First-principles data

compound & space group & case & experiment & theory & V/N [Å³/atom] \\
\hline
ordered Cd₀.₅Hg₀.₅S₀.₅Se₀.₅ & #156 & uniaxial strain ε = +1.5% along [112̄0] & - & Stillinger-Weber (force field) & 26.6 \\
Zr4Al2CN & P-3m1 & - & - & LDA & 16.2 \\
A15 Ti3Ir & Pm-3n & - & volume = 15.71 Å³/atom (diffraction) & CHGNet 0.3.0 (machine-learned potential) & 15.9 \\
LiAgTaNbO₆ & #5 & - & - & MACE-MPA-0 (machine-learned potential) & 13.8 \\
SbNbC₂ & #186 & - & - & r2SCAN & 19.5 \\
Fe₃Co₇ & #38 & +2% isotropic strain within the (001) plane & - & EAM (force field) & 11.4 \\
BaTi₂HfO₆ & #123 & - & - & PBEsol & 11.6 \\
In2GaAlO4 & P-3m1 & - & - & PBEsol & 12.2 \\
AgCuAu₂Sn₂ & #63 & +1.2% isotropic strain within the (001) plane & - & r2SCAN & 19.4 \\
LuOs3B2 & P6/mmm & -0.8% biaxial strain in the (10-10) plane & unstrained LuOs3B2 (P6/mmm): volume = 13.16 Å³/atom (diffraction) & r2SCAN & 13.0 \\
rock-salt HfC & Fm-3m & - & - & LDA & 12.0 \\
Al₃FeCo₂Ni₂ & #107 & - & - & EAM (force field) & 12.7 \\
AgCu₂Al & #160 & at p = 3 GPa & - & PBEsol & 13.2 \\
ordered In₀.₅Ga₀.₅Se & #187 & - & - & LDA & 25.6 \\
SnGe7 & Amm2 & - & - & rev-vdW-DF2 & 25.4 \\
rocksalt lead monotelluride & - & uniaxial strain ε = -2.4% along [001] & unstrained PbTe (Fm-3m): volume = 33.90 Å³/atom (diffraction) & CHGNet 0.3.0 (machine-learned potential) & 35.4 \\